Calculated properties

| crystal | space group | case | theory | remark | result | observed |
|---|---|---|---|---|---|---|
| Fe2CoPtB2 | Fmm2 | - | LDA | doubtful | total magnetic moment per atom 0.71 Bohr magnetons per atom | - |
| Hg4SSe3 | Pm, no. 6 | - | Stillinger-Weber (force field) | without LO-TO splitting | maximum zone-center phonon frequency (no LO-TO splitting) 332 cm^-1 | - |
| LiCl | P63mc, no. 186 | - | SCAN | - | mean atomic volume 20.3 Å^3/atom | LiCl (Fm-3m): volume 17.00 Å³/atom (diffraction) |
| β-TiPt | - | under an applied pressure of 3 GPa | PBEsol | - | a 3.124 Å; calculated density 13.23 g cm⁻³; mean nearest-neighbour distance 2.706 Å; minimum first-shell distance around Pt 2.706 Å; distance from Pt to its farthest first-shell neighbor 2.706 Å; volume change -1.412 % | TiPt (B2, Pm-3m) at ambient pressure: a = 3.192 Å |